Simulation summary

We ran r2SCAN on WCaBa2O6 (space group C2/m) and found that its most intense Raman peak is 830 cm⁻¹, its area % of the strongest Raman peak is 28, its Raman efficiency (strongest line) is 140 ×10⁻⁹ per cm per sr, its Raman efficiency summed over all modes is 510 ×10⁻⁹ per cm per sr and its ⟨ε_∞⟩ is 4.17.

When C4H6ClLiN2 (space group Pca21) is calculated with r²SCAN+rVV10 and r²SCAN, the most intense Raman peak is 2984 cm⁻¹, the area % of the strongest Raman peak is 9, the Raman efficiency (strongest line) is 73 ×10⁻⁹ per cm per sr, the Raman efficiency summed over all modes is 790 ×10⁻⁹ per cm per sr and the ⟨ε_∞⟩ is 2.28.

We ran r2SCAN on Na4Al3Si3O12I (space group P-43n) and found that its most intense Raman peak is 447 cm⁻¹, its area % of the strongest Raman peak is 35, its Raman efficiency (strongest line) is 13 ×10⁻⁹ per cm per sr, its Raman efficiency summed over all modes is 36 ×10⁻⁹ per cm per sr and its ⟨ε_∞⟩ is 2.35.

We ran r²SCAN+rVV10 and r²SCAN on SnPb3Te4 (space group Pmn21) and found that its most intense Raman peak is 75 cm⁻¹, its area % of the strongest Raman peak is 20, its Raman efficiency (strongest line) is 79000 ×10⁻⁹ per cm per sr, its Raman efficiency summed over all modes is 390000 ×10⁻⁹ per cm per sr and its ⟨ε_∞⟩ is 14.47. In experiments on Sn0.25Pb0.75Te (alloy, Fm-3m), the electronic permittivity is 38 (film, 300 K, infrared reflectivity).

When AgMgAsO4 (space group I-4) is calculated with r2SCAN, the most intense Raman peak is 849 cm⁻¹, the area % of the strongest Raman peak is 47, the Raman efficiency (strongest line) is 140 ×10⁻⁹ per cm per sr, the Raman efficiency summed over all modes is 290 ×10⁻⁹ per cm per sr and the ⟨ε_∞⟩ is 2.86.

When K2Se2 (space group P-62m) is calculated with r²SCAN+rVV10 and r²SCAN, the most intense Raman peak is 256 cm⁻¹, the area % of the strongest Raman peak is 67, the Raman efficiency (strongest line) is 1700 ×10⁻⁹ per cm per sr, the Raman efficiency summed over all modes is 2500 ×10⁻⁹ per cm per sr and the ⟨ε_∞⟩ is 3.41.

When Ca4DyO10B3 (space group Cm) is calculated with r2SCAN, the most intense Raman peak is 940 cm⁻¹, the area % of the strongest Raman peak is 15, the Raman efficiency (strongest line) is 11 ×10⁻⁹ per cm per sr, the Raman efficiency summed over all modes is 78 ×10⁻⁹ per cm per sr and the ⟨ε_∞⟩ is 3.03.

When ScSiTe3 (space group P-31m) is calculated with r²SCAN+rVV10 and r²SCAN, the most intense Raman peak is 148 cm⁻¹, the area % of the strongest Raman peak is 37, the Raman efficiency (strongest line) is 6600 ×10⁻⁹ per cm per sr, the Raman efficiency summed over all modes is 18000 ×10⁻⁹ per cm per sr and the ⟨ε_∞⟩ is 9.35.